* CdIn4As4Se [R3m]: r²SCAN+rVV10 maximum directional lattice thermal conductivity at 300 K from the Boltzmann transport equation with r2SCAN 10.82 W/m-K
* barite-type barium selenate: DD-r²SCANH with spin-orbit coupling calculated Eg 8.2 eV
* SmInS3 [Pmc21, #26]: r²SCAN+rVV10 (remark: 4f moments left out) net magnetization 0.0 μB/atom
* inverse spinel magnesium ferrite [P4122, #91]: r²SCAN modulus of elasticity in shear 82 GPa, modulus of elasticity 214 GPa; vs experiment: MgFe2O4 (alloy, Fd-3m): shear modulus 80.1 GPa (ultrasonics at 300 MPa)
* Fe4Ir [R-3m, #166]: r²SCAN+rVV10 largest local moment 2.95 μB, μ_0M_s 2.28 T, magnitude of the spin polarization at the Fermi level 19 %, energy advantage of parallel spin alignment over the best alternative arrangement 119 meV per magnetic atom
* TlAs [P63mc, #186]: r²SCAN ΔEf 0.1 eV atom⁻¹
* Hf2CBi [R-3m]: r²SCAN net magnetization 0.0 μB/atom
* Mg2Ga5 [I4/mmm]: r²SCAN ΔEf -0.1 eV atom⁻¹; vs experiment: formation enthalpy -69.3 kJ/mol (referred to solid Mg and solid Ga)
* Y3FeGe3 [C2/m, #12]: r²SCAN largest local moment 2.59 μB, μ_0M_s 0.00 T, magnitude of the spin polarization at the Fermi level 0.00 %, energy advantage of parallel spin alignment over the best alternative arrangement -90 meV per magnetic atom
* CsCl-type TiBe: r²SCAN ΔEf -0.2 eV atom⁻¹
* hexagonal dilithium peroxide [P63/mmc, #194]: r²SCAN's bands fitted to HSE06's (with spin-orbit coupling) HSE06+SOC band gap of the bands used (negative for band overlap) 4.44 eV
* Ti3Te2 [I4/mmm, #139]: r²SCAN+rVV10, for the best-conducting or the mean polarisation (remark: above a zero of ε1 at 0.44 eV that is too damped to count) energy ħω_pl of the lowest plasma resonance (highest-conductivity or mean polarisation) 17.88 eV
* distrontium rhodate [I41/acd, #142]: r²SCAN modulus of elasticity in shear 59 GPa, modulus of elasticity 153 GPa
* Mg2Al2Se5 [P-3m1, #164]: HSE06 calculated minimum direct band gap 2.14 eV
* Ta2AsO6F [Imma, #74]: G0W0 from r²SCAN (with r²SCAN's spin-orbit coupling added) calculated lowest direct G₀W₀ quasiparticle gap including SOC 3.03 eV, calculated difference between the direct and fundamental band gaps (G0W0+SOC) 0.04 eV
* SrSi2 [P6/mmm]: r²SCAN, from the Fermi surface mean intraband plasma frequency 5.94 eV
* Y2ZrO5 [C2/c, #15]: r²SCAN bulk modulus B 139 GPa
* AgZn2AlSe4 [I-42m, #121]: r²SCAN+rVV10 ΔEf -0.8 eV atom⁻¹
* PbTaS2 [P63/mmc]: r²SCAN spin polarization P of the electric current (P < 0 for minority spin) 0.00 %, lowest plasma frequency ωp along any direction 2.69 eV, largest plasma energy ħω_p along any direction 5.14 eV, resistivity–mean free path product 22.1 10⁻¹⁶ Ω m², ρ0λ along the optimal transport axis 17.4 10⁻¹⁶ Ω m², product of bulk resistivity and mean free path along the least favourable axis 48.0 10⁻¹⁶ Ω m²
* In5SnSb3Te [P1, #1]: Boltzmann equation in r²SCAN (remark: without scattering by electrons) κL,max/κL,min at 300 K (r2SCAN, BTE) 1.02, κ_lat along the lowest-conductivity axis (T = 300 K, BTE, r²SCAN) 5.83 W/m-K, average lattice thermal conductivity at 300 K from the Boltzmann transport equation with r2SCAN 5.91 W/m-K
* Ca2ZnSe3 [Cc]: r²SCAN+rVV10 V/N 26 Å³ per atom
* Bi5Rh2O12 [C2/m, #12]: r²SCAN bulk modulus B 138 GPa
* LaNi3In6 [Pmmn], (013) surface, no spin: r²SCAN surface energy per unit area 1.0 J/m^2
* Y3MgO [Pm-3m, #221]: r²SCAN D_calc 4.51 g/cm³, formation energy with respect to competing phases 28 meV atom⁻¹, atomisation energy per atom 4.69 eV atom⁻¹, total DOS at the Fermi energy 0.45 per eV per atom
* Li2Ca3Zn2P4 [C2/m, #12]: r²SCAN+rVV10 modulus of elasticity in shear 37 GPa, modulus of elasticity 90 GPa
* ordered Cd0.5Zn0.5S [R3m, #160], temperature: 300: Boltzmann equation in PET-MAD, on a structure that the potential relaxed and DFT didn't coherence (tunnelling) conductivity normalised to total κL at 300 K (BTE, MLIP force constants) 1.00 %, relative contribution of four-phonon processes to the scattering of heat-carrying modes at 300 K, from the Boltzmann transport equation with a machine-learned potential 23.0 %, phonon mean-free-path at a normalised accumulated thermal conductivity of 0.5 at 300 K (Peierls–Boltzmann equation, ML interatomic potential) 96.1 nm, BTE-calculated a-axis lattice thermal conductivity κL at T = 300 K using a machine learning potential (MLP) 9.43 W/m-K, κL along b at 300 K (BTE, MLIP) 9.43 W/m-K, c-axis lattice thermal conductivity at 300 K from the Boltzmann transport equation with a machine-learned potential 8.87 W/m-K
* BaZn2O3 [Cmc21, #36]: r²SCAN V/N 15 Å³ per atom
* zinc diselenide [P-421m, #113]: r²SCAN+rVV10 net magnetization 0.0 μB/atom
* CaTaN2 [R-3m, #166]: PBEsol D_calc 8.77 g/cm³, formation energy with respect to competing phases -46 meV atom⁻¹, total DOS at the Fermi energy 0.30 per eV per atom
* SrRh4Sb2 [I4/mcm, #140]: r²SCAN+rVV10 V/N 19 Å³ per atom
* Ca2CdP2 [Cmc21], (150) surface: r²SCAN surface energy per unit area 0.9 J/m^2
* Rb3CuO2 [P41212, #92], (001) surface plane: r²SCAN surface energy per unit area 0.4 J/m^2